PbSnSe2, two-dimensional structure / PBE / mean distance to the nearest neighbour: 2.770 Å / height between the outermost atoms: 2.795 Å / lattice constant a: 4.344 Å / lattice constant b: 4.417 Å / mean distance from the Pb site to its 3 nearest neighbours: 2.947 Å
NbLi2Se2 in P-4m2, P-4m2-ordered, unlike-pair fraction 67% / PBEsol / density of states within about 0.4 eV of the Fermi level: 0.880 states/eV per atom
ZrHfSe2Te2 in Pm / LDA (remark: doubtful: it includes the strain energy of another functional's geometry) / energy of formation: -1.1 eV/atom
Hf2Si3C4Ge in R3m / LDA / density of states within about 0.2 eV of the Fermi level: 0.167 states/eV per atom
AlWTi in P-6m2 / PBEsol / lattice constant a: 4.495 Å / lattice constant c: 2.664 Å / density: 9.215 g/cm³ / mean distance to the nearest neighbour: 2.618 Å
wurtzite indium monoantimonide, uniaxially strained by +0.8% along [1-100] / PET-OMat-S (machine-learned potential) / volume: 37 Å³/atom; vs experiment: unstrained InSb (F-43m): volume = 33.85 Å³/atom (diffraction)
marcasite-type ruthenium ditelluride, uniaxially strained by +1.2% along [100] / PET-MAD-S 1.6 (machine-learned potential) / volume: 23 Å³/atom; vs experiment: unstrained RuTe2 (Pnnm): volume = 22.66 Å³/atom (diffraction)
TiCoZn2 in Fm-3m, on the lattice of TiPdZn2 / r²SCAN / density of states within about 0.2 eV of the Fermi level: 0.817 states/eV per atom / mean Fermi velocity: 2.649 10⁵ m/s / spin polarisation near the Fermi level: -51.81 % / largest spin moment on one atom: 1.711 μB